Computed values

LDA run on wurtzite beryllium telluride in #186 finished: volume = 21 Å³/atom
PET-OMat-S (machine-learned potential) run on GaAl₆Sb₇ in #119 finished: volume = 30 Å³/atom
PBEsol run on paramontroseite vanadium(IV) oxide in #62 finished: volume = 10 Å³/atom; vs lab value: volume 11.21 Å³/atom (diffraction)
HSE06 run on ordered GaP₀.₂₅As₀.₅Sb₀.₂₅ in #82 finished: volume = 24 Å³/atom
TM run on ScZrBi in #139 finished: volume = 24 Å³/atom
rMS-RPBEl run on Na2TiF6 in P-31m finished: volume = 14 Å³/atom; vs lab value: Na2TiF6 (P-3m1): volume 13.93 Å³/atom (diffraction)
LDA run on ordered Cd₀.₄Hg₀.₄Zn₀.₂Se in #44 finished: volume = 26 Å³/atom
r²SCAN run on MoTaNbC₃ in #99 finished: volume = 11 Å³/atom
HSE06 run on La₂Hf₂O₇ (LHO) in #12 finished: volume = 18 Å³/atom
r²SCAN run on CSi₃ in #10 finished: volume = 14 Å³/atom
PBEsol run on cubic cesium cadmium trichloride finished: volume = 28 Å³/atom; vs lab value: volume 28.12 Å³/atom (diffraction)
r²SCAN run on MgRhSi in #189 finished: volume = 15 Å³/atom
MACE-MPA-0+D3(BJ) (machine-learned potential) run on ZnSeF in #5, +0.8% biaxial strain in the (001) plane finished: volume = 20 Å³/atom
r²SCAN run on Zn2OS in I-42d, -1.2% biaxial strain in the (100) plane finished: volume = 15 Å³/atom
r²SCAN run on ordered In₀.₂₅Al₀.₇₅As₀.₅Sb₀.₅ in #160 finished: volume = 28 Å³/atom
MACE-MPA-0+D3(BJ) (machine-learned potential) run on Ac₂S₂Te in #164 finished: volume = 31 Å³/atom